With BEEF-vdW, we obtain for NiAs-type titanium(II) selenide an average volume per atom of 17.4 Å^3/atom. As measured, TiSe (P63/mmc) has a volume of 17.06 Å³/atom (diffraction).

With BEEF-vdW, we obtain for HfS₂Te₂W (P3̄m1, trigonal) (with the lattice vectors of WMoS₂Te₂) a density of states within about 0.4 eV of the Fermi energy of 0.500 states/eV per atom.

Calculations on NiPbPrRhSb (P4/nmm, tetragonal) with DFT (PBEsol) yield a net magnetization of 0.47 μB/atom.

Calculations on barium carbonate (Pmmn, orthorhombic) with M08-HX yield a calculated band gap of 9.48 eV.

Calculations on Pt2NiCu5 (C2/m) with EAM (force field) yield an average volume per atom of 12.0 Å^3/atom.

Calculations on Zr4S5Se2Te (P3m1) (at 2 GPa) with r²SCAN+D3(BJ) (remark: doubtful: the average over energy may be far from the value at the Fermi level itself, and can even change the other way) yield a density of states within about 0.4 eV of the Fermi energy of 0.378 states/eV per atom.

Calculations on InScYZn (P4̄3m, cubic) with PET-MAD-S 1.6 (machine-learned potential) yield a transverse sound velocity v_t of the polycrystalline aggregate of 2.251 km s⁻¹ and a θ_D from elastic constants of 265.2 K.

With DFT (PBEsol), we obtain for Cs2TaOBr5 (I4mm) (at 3 GPa) an average volume per atom of 28.3 Å^3/atom.